Simulation summary

HISS+SOC gives Cd₂TlMn₃Ti₆ (space group Cmmm, no. 65) a theoretical band gap of 0.00 eV.
DFT (PBEsol) gives ordered In₀.₂Al₀.₈Sb (space group Cm, no. 8) (keeping the GaAl₄Sb₅ lattice) a theoretical band gap of 1.01 eV.
HSE06+D3 predicts that Al₂Mg₂S₂Se₃ (space group P3̄m1, no. 164) (ε_[11̄00] = -3%, uniaxial) has a theoretical band gap of 2.05 eV.
PBE0 gives Al₂RuHf (space group I4̄m2, no. 119) (remark: doubtful) a theoretical band gap of 1.14 eV.
mTASK gives GaPS₂Se₂ (space group P1, no. 1) a theoretical band gap of 3.20 eV.
HSEsol predicts that AuLaS₂ (space group P2₁/m, no. 11) (ε_[100] = +2.4%, uniaxial) has a theoretical band gap of 2.25 eV.
rVV10 gives Zr₂HfS₄Se₂ (space group P3̄m1, no. 164) a theoretical band gap of 0.55 eV.
DD-r2SCANH gives CaSr₂BaS₄ (space group P2/m, no. 10) a theoretical band gap of 4.09 eV.
DFT (PBEsol) gives Bi₂Mg₂Sr (space group I4/mmm, no. 139) (+2% (001) biaxial strain) a theoretical band gap of 0.00 eV.
HISS+SOC gives CdSn2Se2Te (space group P3m1) (-1.5% biaxial strain in the (0001) plane) a theoretical band gap of 0.00 eV.
r2SCAN+rVV10 predicts that Cu₂PtFe (space group P4mm, no. 99) (keeping the FeNiCu₂ lattice) has a theoretical band gap of 0.00 eV.
r2SCAN+rVV10 predicts that InHgMoF₆ (space group P312, no. 149) (remark: doubtful: it relaxed to a cell whose proportions differ from the given one's by over 8%) has a theoretical band gap of 0.17 eV.
MS2 gives Cu2MgSiSe2Te2 (space group Fmm2) a theoretical band gap of 0.85 eV.
HSE06 hybrid DFT gives Pt2Fe7 (space group P-31m) a theoretical band gap of 0.00 eV.
SCAN predicts that SnVZr (space group P4/nmm, no. 129) (keeping the ZrTiSn lattice) has a theoretical band gap of 0.00 eV.
DD-r2SCANH predicts that CdBeSSe (space group Pmn21) (+2.4% biaxial strain in the (001) plane, other dimensions held) has a theoretical band gap of 3.38 eV.
DD-RSH-CAM predicts that Al₃BP₃As (space group Pmm2, no. 25) (-1.5% (001) biaxial strain) has a theoretical band gap of 1.28 eV.
HSE06 hybrid DFT predicts that Zn₃Au₄Zr (space group P4/mmm, no. 123) has a theoretical band gap of 0.00 eV.
r2SCAN meta-GGA predicts that TlMgRbF₄ (space group I4mm, no. 107) (-1.2% (001) biaxial strain) has a theoretical band gap of 4.58 eV.
AM05 predicts that Na4Mg2Zn2SbAs3 (space group Fmm2) has a theoretical band gap of 0.31 eV.
optB88-vdW predicts that Ni₂LaP₂ (space group I4/mmm, no. 139) (at 7.5 gigapascals) has a theoretical band gap of 0.00 eV. As measured, Ni2LaP2 (I4/mmm) at ambient pressure has a band gap of 0 eV (metallic, no gap).
HSE06 hybrid DFT gives In₂Na₂S₃Te (space group C2, no. 5) a theoretical band gap of 2.75 eV.
rVV10 gives MoSSe (space group Cm, no. 8) (+0.75% (100) biaxial strain) a theoretical band gap of 0.76 eV. In experiments on MoSSe (P3m1), the optical gap is 1.78 eV (film, 1 layer, 0 K, photoluminescence of the neutral exciton).
DFT-LDA gives MnMgC₂O₆ (space group R3̄, no. 148) (-0.5% (101̄0) biaxial strain) a theoretical band gap of 2.42 eV.